DFT results

Crystal & Space group & System & Theory & Remark & Theoretical bandgap [eV] & observed \\
\hline
tetragonal Ba$_{2}$As & I4/mmm & - & rMS-RPBEl & - & 0.00 & - \\
NiAs-type SnCu & P63/mmc & +1% biaxial strain in the (0001) plane & DFT-r2SCAN & - & 0.00 & - \\
monoclinic Mg$_{3}$ZnO$_{2}$S$_{2}$ & C2 & - & DFT-r2SCAN & - & 2.90 & - \\
hexagonal NaClF$_{2}$ & P6$_{3}$/mmc & - & DFT-HSE06 & - & 4.42 & - \\
cubic Fe (elemental iron) & Fm$\bar{3}$m & under 5 GPa pressure & DFT (LDA) & doubtful & 0.00 & Fe (phase not stated) at ambient pressure: band gap = 0 eV (a metal, no gap) \\
monoclinic AuAg$_{2}$Zn & C2/m & - & SOGGA & - & 0.00 & - \\
Zr3ON & R32 & - & HSE12 & - & 0.00 & - \\
tetragonal Nb$_{3}$TiRh$_{2}$ & P4mm & - & DFT (LDA) & - & 0.00 & - \\
VW & Cmmm & on the lattice of TaW & SCAN & - & 0.00 & - \\
rhombohedral CdAlAsSe & R3m & (0001) plane strained biaxially by -3% & DFT-HSE06 & - & 1.90 & - \\
orthorhombic CsPbBr$_{3}$ (caesium lead bromide) & Cmcm & (010) plane strained biaxially by +1.2% & DFT-HSE06 & - & 3.49 & - \\
monoclinic Sc$_{6}$SbAs$_{2}$Se$_{3}$ & C2/m & - & DFT-HSE06 & - & 0.00 & - \\
monoclinic SbNO & Cc & - & r²SCAN+D4 & - & 1.77 & - \\
Sb2SeTe2 & C2/m & - & HSE06+D3(BJ) & doubtful: the gap is so narrow that the bands may be crossed or inverted & 0.11 & Sb2SeTe2 (alloy, R-3m): band gap = 0.38 eV (4.2 K, infrared transmission) \\
cubic HfMnCoRh & F$\bar{4}$3m & - & mBEEF & - & 0.00 & - \\
Fe4HfSi3 & P4/mmm & -3% biaxial strain in the (001) plane, other dimensions held & DFT-HSE06 & doubtful & 0.45 & - \\
CaPb2SnTe4 & P2/m & -1.2% uniaxial strain along [001] & DFT-r2SCAN & - & 0.77 & - \\
SiGeC2 & P-4m2 & - & DFT-HSE06 & - & 2.32 & - \\
orthorhombic SiSn & Pmma & (001) biaxial strain, ε$_{∥}$ = +3.6%, ε$_{⊥}$ = 0 & DFT-PBEsol & - & 0.00 & - \\
tetragonal Ca$_{4}$AgZn & P4/mmm & - & HSEsol & - & 0.00 & - \\
orthorhombic MgLa$_{2}$ & Cmcm & (001) plane strained biaxially by +0.5% & DFT-PBEsol & - & 0.00 & - \\
tetragonal TaTiRu$_{4}$Rh$_{2}$ & P4/mmm & - & HSE12s & - & 0.00 & - \\
orthorhombic Ga2Se3 & Imm2 & - & PBE0 & - & 2.24 & Ga2Se3 (phase not stated): band gap = 1.9 eV \\
Ba3In2P4 & C2/c & - & r²SCAN+D4 & - & 1.53 & - \\